- W3MoGeSi7 in I4mm, +3% biaxial strain in the (110) plane, other dimensions held: GGA-PBE density of states within about 0.4 eV of the Fermi energy 0.196 states/eV per atom, total energy per atom referenced to zero strain 37.49 meV atom⁻¹, average of the two in-plane principal stresses (tension taken as positive) 13.68 GPa
- ordered SnS₀.₅Se₀.₇₅Te₀.₇₅ in P3m1: r2SCAN+rVV10 density of states within about 0.4 eV of the Fermi energy 0.211 states/eV per atom
- W₅Mo₂N₇ in P-6m2: r2SCAN+rVV10 density of states within about 0.4 eV of the Fermi energy 0.505 states/eV per atom
- WTiV2O8 in Pm: WC density of states within about 0.4 eV of the Fermi energy 0.391 states/eV per atom, spin polarization ratio near the Fermi energy 64.72 %, maximum site-projected spin moment 1.451 μ_B
- beta-Fe2PO5 in I41/amd, -0.8% uniaxial strain along [001]: GGA-PBEsol density of states within about 0.4 eV of the Fermi energy 0.536 states/eV per atom, maximum site-projected spin moment 3.537 μ_B, total energy per atom referenced to zero strain 0.361 meV atom⁻¹, uniaxial tensile stress (negative in compression) -1.077 GPa [measured: unstrained Fe2PO5 (Pnma): ordered moment = 4.22 μB (for Fe, the larger of two iron sites, at 12.1 K)]
- CoNiSi₄ in R-3m, -2.4% biaxial strain in the (0001) plane, other dimensions held: GGA-PBE density of states within about 0.4 eV of the Fermi energy 0.196 states/eV per atom, total energy per atom referenced to zero strain 19.36 meV atom⁻¹, average of the two in-plane principal stresses (tension taken as positive) -10.48 GPa
- MnPtAgPb in F-43m: LDA (VWN) density of states within about 0.4 eV of the Fermi energy 0.445 states/eV per atom, spin polarization ratio near the Fermi energy -17.87 %, maximum site-projected spin moment 3.887 μ_B
- FeCoSn2 in P6/mmm: GGA-PBE density of states within about 0.4 eV of the Fermi energy 0.860 states/eV per atom, spin polarization ratio near the Fermi energy -11.58 %, maximum site-projected spin moment 1.970 μ_B